Task: estimate the DFT (PBEsol) result for MoW₅NbTa (#160).
Answer: mean atomic volume 16.1 A^3/atom

Task: estimate the PET-OMAD-S (machine-learned potential) result for Ca₂SeTe (#166).
Answer: mean atomic volume 28.1 A^3/atom

Task: estimate the SevenNet-0 (machine-learned potential) result for Cu₅Al₃ (#10).
Answer: mean atomic volume 12.8 A^3/atom

Q: What does DFT (PBEsol) give for TaVP2 (Pmm2)?
A: The mean atomic volume is 14.2 A^3/atom.

Task: estimate the PET-MAD-S 1.6 (machine-learned potential) result for wurtzite MgTe ((101̄0)-plane biaxial strain: +1.5%).
Answer: mean atomic volume 34.3 A^3/atom
When unstrained MgTe (P63mc) is measured, the volume is 33.00 Å³/atom (diffraction).

Q: What does PBE+D3(BJ) give for antiperovskite Sr3PbO (Pm-3m)?
A: The mean atomic volume is 27.2 A^3/atom.
When Sr3PbO (Pm-3m) is measured, the volume is 27.32 Å³/atom (diffraction).

Task: estimate the DFT (PBEsol) result for sudburyite (PdSb) (#194) (under 1 GPa pressure).
Answer: mean atomic volume 20.0 A^3/atom
In experiments on PdSb (P63/mmc) at ambient pressure, the volume is 20.10 Å³/atom (diffraction).

Q: What does DFT (PBE) give for ferberite (WFeO₄) (spin-restricted)?
A: The mean atomic volume is 10.2 A^3/atom.
When WFeO4 (P2/c) is measured, the volume is 11.66 Å³/atom (diffraction).

Task: estimate the MACE-MPA-0 (machine-learned potential) result for HfBaS₃ (#194).
Answer: mean atomic volume 26.2 A^3/atom

Task: estimate the PET-OMat-S (machine-learned potential) result for CuNi₃Co₄ (#47) (-3% strain applied along the [010] axis).
Answer: mean atomic volume 10.9 A^3/atom

Task: estimate the PET-MAD-S 1.6 (machine-learned potential) result for GaScYN₃ (#156).
Answer: mean atomic volume 11.7 A^3/atom

Q: What does PET-MAD-S 1.6 (machine-learned potential) give for WCaBa₂O₆ (#225)?
A: The mean atomic volume is 14.8 A^3/atom.
Measurements on WCaBa2O6 (I4/m) find a volume of 14.81 Å³/atom (diffraction).

Task: estimate the PBE+D3(BJ) result for ZrSSe (#156).
Answer: mean atomic volume 23.3 A^3/atom

Q: What does PET-MAD-S 1.6 (machine-learned potential) give for YAlO3 (R-3c) (-2% biaxial strain in the (0001) plane)?
A: The mean atomic volume is 9.8 A^3/atom.
Experiment gives unstrained YAlO3 (P63/mmc) a volume of 12.34 Å³/atom (diffraction).

Task: estimate the PET-MAD-S 1.6 (machine-learned potential) result for NiCo₃Si₈ (#12) (-2.4% strain applied along the [001] axis).
Answer: mean atomic volume 12.4 A^3/atom

Q: What does DFT (PBE) give for Ca₂Si₃C (#155) (-1.2% strain applied along the [11̄00] axis)?
A: The mean atomic volume is 17.9 A^3/atom.